intermetallic Zr2MnZn (P4/mmm) by DFT-PBEsol → volume 16.7 Å³ per atom
Al2PtPdLaAg (P2/m), (1,1) superlattice by N12 → volume 19.0 Å³ per atom
AuAgSr2Ba2O4F2 (C2/m), (4,4) superlattice by SevenNet-l3i5 (machine-learned potential) → volume 21.7 Å³ per atom
Pd4NiCu3 (P4/mmm) by DFT-r2SCAN → volume 13.2 Å³ per atom
rock-salt InAs (Fm-3m) by DFT-PBEsol → volume 22.6 Å³ per atom [observed: InAs (F-43m): volume = 27.79 Å³/atom (diffraction)]
MgGeSbAs (I212121), (3,3) superlattice by DFT-PBEsol → volume 27.7 Å³ per atom
intermetallic ScAgCuIn (F-43m) by PET-MAD-S 1.6 (machine-learned potential) → volume 17.7 Å³ per atom
silver aluminum gallium sulfide Ag2AlGaS4 (I-4), (1,1) superlattice by DFT-HSE06 → volume 21.5 Å³ per atom
intermetallic YSc2Pd3 (P4/mmm) by DFT-r2SCAN → volume 19.1 Å³ per atom
Cu4TiGeSe3S3 (Cm), 2 + 2 superlattice by PET-MAD-S 1.6 (machine-learned potential) → volume 19.9 Å³ per atom
TiNbFe3Pt3 (Pmmm), 2 + 2 superlattice by MACE-MPA-0 (machine-learned potential) → volume 14.2 Å³ per atom
intermetallic Os2MnCoSn8 (P422), (1,1) superlattice by DFT-PBEsol → volume 19.0 Å³ per atom
mercury strontium bismuth arsenide Hg4SrBiAs (R-3m), (2,2) superlattice by DFT-PBEsol → volume 26.7 Å³ per atom
intermetallic SrNiAu2 (R3m) by PET-OMat-S (machine-learned potential) → volume 22.9 Å³ per atom
potassium rubidium copper carbide KRbCu2C4 (P4/mmm), (1,1) superlattice by DFT-r2SCAN → volume 23.7 Å³ per atom
HfTiFe3As2 (R3m), 2 + 2 superlattice by DFT-PBEsol → volume 13.4 Å³ per atom
gadolinium indium oxide Gd3InO (Pm-3m) by MACE-MPA-0 (machine-learned potential) → volume 23.2 Å³ per atom
PtCoO2 (R-3m) by DFT-r2SCAN → volume 10.3 Å³ per atom
GaAlCoIr2FeMn2 (P-4m2), (2,2) superlattice by DFT-r2SCAN → volume 13.2 Å³ per atom
rubidium potassium oxide RbKO2 (Aem2), (1,1) superlattice by mBEEF → volume 21.3 Å³ per atom
intermetallic NbGa (I41/amd) by PET-OMat-S (machine-learned potential) → volume 16.9 Å³ per atom
lead tin sulfide Pb5SnS6 (P4/mmm) by DFT (LDA) → volume 24.2 Å³ per atom
intermetallic CaMgCu2 (P4/mmm) by DFT-PBEsol → volume 18.1 Å³ per atom
Ta4W2TiAl (P4/mmm), 1 + 1 superlattice by DFT-HSE06 → volume 17.0 Å³ per atom